r²SCAN gives ScTi2N3 (C2/m) a bulk modulus of 267 GPa.
r²SCAN predicts that lanthanum orthovanadate (#60) has a bulk modulus of 113 GPa. Measurements on LaVO4 (P21/c) find a bulk modulus of 106 GPa (equation of state).
r²SCAN predicts that LiCaYMg<sub>3</sub>N<sub>4</sub> (#1) has a bulk modulus of 120 GPa.
r²SCAN predicts that ScHf<sub>3</sub>Ni<sub>12</sub> (#229) has a bulk modulus of 189 GPa.
r²SCAN+rVV10 gives MoB6O12 (R-3) a bulk modulus of 65 GPa.
r²SCAN gives TiMo<sub>2</sub> (#65) a bulk modulus of 206 GPa.
r²SCAN gives SrIr<sub>2</sub>BeB (#15) a bulk modulus of 137 GPa.
r²SCAN predicts that Zr<sub>4</sub>Si<sub>4</sub>As<sub>2</sub>SeS (#99) has a bulk modulus of 125 GPa.
r²SCAN predicts that La<sub>2</sub>Pd<sub>6</sub>B (#166) has a bulk modulus of 125 GPa.
r²SCAN predicts that CsRb<sub>3</sub>Lu<sub>4</sub>Hf<sub>4</sub>O<sub>16</sub> (#12) has a bulk modulus of 52 GPa.
r²SCAN+rVV10 gives Ba<sub>2</sub>AgBiTe (#194) a bulk modulus of 37 GPa.
r²SCAN predicts that Sr<sub>3</sub>Pd<sub>3</sub>AlH<sub>12</sub> (#166) has a bulk modulus of 77 GPa.
r²SCAN+rVV10 predicts that Sc<sub>6</sub>S<sub>7</sub> (#148) has a bulk modulus of 74 GPa.
r²SCAN predicts that Mg<sub>4</sub>ZrN<sub>4</sub> (#2) has a bulk modulus of 113 GPa.
r²SCAN predicts that BiInO<sub>4</sub> (#13) has a bulk modulus of 146 GPa.
r²SCAN gives Y<sub>16</sub>ZnSi<sub>11</sub> (#81) a bulk modulus of 71 GPa.